Calculated properties

- TaMoCN [P$\bar{6}$m2], (11$\bar{2}$0) surface plane, 9.0 Å slab: GGA-PBEsol density of states within about 0.2 eV of the Fermi energy 0.514 states/eV per atom
- L12 Ni$_3$Fe, (111) surface plane, 8.2 Å slab: GGA-PBEsol density of states within about 0.2 eV of the Fermi energy 0.861 states/eV per atom, spin polarization near the Fermi level -69.19 %, max. atomic spin moment m$_s$ 2.966 Bohr magnetons
- Pt2Mo-type VNi$_2$ [Immm], (001) surface plane, 11.3 Å slab: GGA-PBEsol surface energy per unit area 3.1 J/m²
- TaMoS$_2$Se$_2$ [P$\bar{6}$m2], Bi$_{Ta}$, 1 of 4 replaced: MACE-MPA-0 (machine-learned potential) (remark: doubtful: it includes the strain energy of another functional's geometry) substitution energy E$_{sub}$ 4.4 eV
- dizirconium silicide (Zr$_2$Si) [I4/mcm], (101) surface plane, 4.1 Å slab: GGA-PBEsol nearest-neighbor distance averaged over all atoms 2.679 angstrom, distance between the top and bottom atomic planes of the slab 2.582 angstrom, closest atom–atom distance 2.561 angstrom
- ordered Mg$_{0.5}$Cd$_{0.5}$Te [I$\bar{4}$2d]: GGA-PBEsol lattice parameter a 6.457 angstrom, cell parameter along the c axis 12.95 angstrom, mass per unit volume 4.821 g cm⁻³, nearest-neighbor distance averaged over all atoms 2.792 angstrom, average nearest-neighbor distance around Mg (CN = 4) 2.786 angstrom
- lithium indium oxide (LiInO$_2$) [I4$_1$/amd], Zn$_{Li}$, 1 of 8 replaced: WC theoretical largest gap near E$_F$ 1.483 eV, theoretical energy of the lowest unoccupied state relative to the highest occupied state 0.000 eV; vs measured: LiInO2 (I41/amd): optical gap = 4.0 eV (from a Tauc plot, at an unstated temperature, by diffuse reflectance, on a powder)
- Na$_5$ReO$_6$ [C2/m], Mg$_{Na}$ (site 1 of 3), x_Mg = 20%: r²SCAN net magnetic moment of the simulation cell (spin only) 1 Bohr magnetons, max. atomic spin moment m$_s$ 0.495 Bohr magnetons
- ordered Ge$_{0.5}$Si$_{2.5}$N$_4$ [Pm], Ga$_{Si}$ (site 4 of 5), 1 of 10 replaced: LDA (remark: doubtful: it includes the strain energy of another functional's geometry) substitution energy E$_{sub}$ 3.8 eV
- Ti$_2$Co$_2$NiSi$_4$ [P3m1]: GGA-PBEsol density of states within about 0.2 eV of the Fermi energy 0.523 states/eV per atom, Voigt–Reuss–Hill shear modulus 67.42 GPa, E$_{VRH}$ 178.3 GPa, C$_{11}$ 244.2 GPa, C$_{12}$ 147.8 GPa, C$_{13}$ 117.1 GPa
- Mn$_2$HgS$_3$ [Imm2], (100) surface plane, 8.1 Å slab: GGA-PBE CBM depth below vacuum 4.5 eV
- cubic NaBiF6 (sodium hexafluorobismuthate) [Fm-3m], (001) surface plane, d_slab = 13.0 Å: r²SCAN nearest-neighbor distance averaged over all atoms 2.034 angstrom, distance between the top and bottom atomic planes of the slab 12.62 angstrom, closest atom–atom distance 1.983 angstrom
- Mg$_3$NP [Pnma]: GGA-PBE theoretical energy gap 1.6 eV
- In$_3$GaSe$_2$S$_2$ [P3m1], at a (0001) biaxial strain of -3%: PBE+D3(BJ) lattice parameter a 3.768 angstrom, cell parameter along the c axis 16.66 angstrom
- vanadium tetrafluoride (VF$_4$), O$_{F}$ (1-fold site) in a sheet, x_O = 12.5%: HSE theoretical energy of the lowest unoccupied state relative to the highest occupied state 3.003 eV, net magnetic moment of the simulation cell (spin only) 1 Bohr magnetons, max. atomic spin moment m$_s$ 0.974 Bohr magnetons
- Zn6SeSTe4 [C222, no. 21]: PET-OMAD-S (machine-learned potential) Debye temperature from elastic wave velocities 242.0 K